1. monoclinic ordered Cs₁.₅Rb₀.₅PdSe₂ (Cm, no. 8): SevenNet-l3i5+D3(BJ) (machine-learned potential) volume 31 Å³/atom
2. orthorhombic magnesium zirconate (Pnma, no. 62): MACE-MPA-0 (machine-learned potential) volume 12 Å³/atom
3. tetragonal FeHfNiSi₂ (I4̄m2, no. 119): PET-OMat-S (machine-learned potential) volume 13 Å³/atom
4. monoclinic manganese pyroarsenate (C2/m, no. 12): MACE-MPA-0 (machine-learned potential) (remark: not the ground state) volume 13 Å³/atom; vs experimental value: volume = 12.57 Å³/atom (295 K, diffraction)
5. monoclinic CdHgSe₃Zn (Cm, no. 8): PET-OMat-S (machine-learned potential) volume 28 Å³/atom
6. orthorhombic ordered Na₀.₇₅Li₀.₂₅O (Amm2, no. 38): HSE06 volume 14 Å³/atom
7. ideal β-cristobalite silica: rigid-ion Morse (force field) volume 17 Å³/atom; vs experimental value: volume = 15.04 Å³/atom (diffraction)
8. CuAl11 (C2/m): SevenNet-l3i5 (machine-learned potential) volume 16 Å³/atom
9. AuCu3In (Imma): PET-MAD-S 1.6 (machine-learned potential) volume 15 Å³/atom
10. hexagonal Ag₂LaMg (P6₃/mmc, no. 194): PET-OMat-S (machine-learned potential) volume 24 Å³/atom
11. CdZn4Se4Te (C2): SevenNet-l3i5 (machine-learned potential) volume 26 Å³/atom
12. orthorhombic Mg₂Pb₃S₂Se₃ (Imm2, no. 44): r2SCAN volume 25 Å³/atom
13. cubic Co₄Ga₄Hf₄Ir₃Rh (P4̄3m, no. 215): PBEsol volume 14 Å³/atom
14. monoclinic In₆S₃Se₂Te (Cm, no. 8): rev-vdW-DF2 volume 29 Å³/atom
15. LaFCl2 (Cmcm): HSE06+D3 volume 25 Å³/atom
16. tetragonal americium oxychloride (P4/nmm, no. 129): PBEsol volume 17 Å³/atom; vs experimental value: volume = 18.08 Å³/atom (diffraction)